AM05 predicts that dicobalt boride [No. 140] has a unit cell dimension a of 4.899 Å and a cell parameter along the c axis of 4.169 Å. In experiments on Co2B (I4/mcm), a = 5.014, c = 4.215 Å. r2SCAN+D4 predicts that orthorhombic osmium diboride [No. 59] has a V/N of 9.1 Å³ per atom. When it is measured, the volume is 9.18 Å³/atom (diffraction). DFT (r2SCAN) predicts that strontium yttrium tantalate [No. 14] has a V/N of 14.1 Å³ per atom. When Sr2YTaO6 (P21/c) is measured, the volume is 14.04 Å³/atom (293 K, diffraction). r2SCAN0 gives Li2Pd3B [No. 212] a unit cell dimension a of 6.745 Å. Experimentally, it has a = 6.753 Å (filled β-Mn type). DFT (PBE) gives YAg2 [I4/mmm] a V/N of 21.7 Å³ per atom. DFT (r2SCAN) predicts that alpha-Sn [Fd-3m] has a V/N of 35.4 Å³ per atom. In experiments on it, the volume is 34.19 Å³/atom (diffraction). DFT (PBEsol) predicts that TaPt3 [No. 11] has a unit cell dimension a of 4.872 Å, a unit-cell parameter b of 5.538 Å, a cell parameter along the c axis of 9.277 Å and an angle between the a and c axes of 100.64 deg. SCAN gives monoclinic gallium(II) telluride an E_f of -0.36 eV/atom. Experiment gives it a formation enthalpy of -78.8 kJ/mol (298 K, calorimetry).